orthorhombic CH3Cl (Cmc21) was studied in r2SCAN0, where its computed energy band gap equals 8.21 eV.
FePt2Ni (P4/mmm) (+4.5% shear strain between [110] and [001]) was studied in HSE06 hybrid DFT, where its computed energy band gap equals 0.00 eV.
Within GLLB-SC, trigonal SiSeO (P31) is found to have a computed energy band gap of 4.28 eV.
Within HSE06 hybrid DFT, MoNb2Se3Te3 (P3m1) is found to have a computed energy band gap of 0.00 eV.
orthorhombic ordered In0.25Al0.75P0.5As0.5 (Cmm2) (on the lattice of GaAl3P2As2) was studied in MS1, where its computed energy band gap equals 1.66 eV.
Within MS2, trigonal titanium tungsten niobium carbide TiWNbC3 (P3m1) is found to have a computed energy band gap of 0.00 eV.
monoclinic copper tin telluride Cu2SnTe3 (Cc) (P1 order) was studied in r2SCAN meta-GGA, where its computed energy band gap equals 0.00 eV.
BaMgF4 (Cmcm) was studied in HSE06 hybrid DFT, where its computed energy band gap equals 9.45 eV. Experiment gives BaMgF4 (Cmc21) an optical gap of 9.5 eV (absorption onset from transmission and excitation spectra).
RbRuS2 (C2/c) (at 4.5 GPa) was studied in r2SCAN meta-GGA, where its computed energy band gap equals 0.00 eV.
indium monotelluride-I (+2.4% uniaxial strain along [001], other dimensions held) was studied in HISS, where its computed energy band gap equals 0.53 eV. As measured, unstrained InTe (tetragonal TlSe-type, I4/mcm) has a band gap of 0.4 eV (77 K, scanning tunnelling spectroscopy).
Within OFR2, orthorhombic Ca4Pd3Zn intermetallic (Pmm2) is found to have a computed energy band gap of 0.00 eV.
Sc2ZnCoGa4 (Amm2) was studied in DFT-LDA, where its computed energy band gap equals 0.00 eV.
Within r2SCANh, orthorhombic SbNO (I212121) (-4.5% uniaxial strain along [001], other dimensions held) is found to have a computed energy band gap of 2.39 eV.
trigonal ZrNb2SiC4 (P3m1) was studied in optB88-vdW, where its computed energy band gap equals 0.00 eV.
trigonal Li7Au2 intermetallic (P-31m) was studied in DFT (PBEsol), where its computed energy band gap equals 0.00 eV.
Within r2SCAN+SOC, Sc6AlSn (P4/mmm) (+1.5% shear strain between [001] and [100]) is found to have a computed energy band gap of 0.00 eV.
rhombohedral LaOF (R-3m) was studied in HSE06+D3(BJ), where its computed energy band gap equals 5.85 eV.
trigonal Al6NP4As (P3m1) was studied in DFT-LDA, where its computed energy band gap equals 0.25 eV.
Within GW (G0W0@r2SCAN), monoclinic hafnium gallium fluoride HfGa2F8 (C2/m) is found to have a computed energy band gap of 7.40 eV.
monoclinic tantalum niobium selenide Ta2NbSe4 (Pm) (on the lattice of Ta2NbTe4) was studied in optPBE-vdW, where its computed energy band gap equals 0.00 eV.
Within r2SCAN meta-GGA, tetragonal BaAgSeF (P4/nmm) is found to have a computed energy band gap of 1.74 eV.
Within r2SCAN+rVV10, wurtzite magnesium telluride (+1.8% shear strain between [1-100] and [11-20]) is found to have a computed energy band gap of 3.11 eV. Experiment gives unstrained MgTe (β, wurtzite, P63mc) a band gap of 3.49 eV (direct).
tetragonal Y2PdMn3Sn4 intermetallic (P-4m2) was studied in HSE06 hybrid DFT, where its computed energy band gap equals 0.00 eV.
Within optB86b-vdW, orthorhombic HfSeTe (I212121) is found to have a computed energy band gap of 1.34 eV.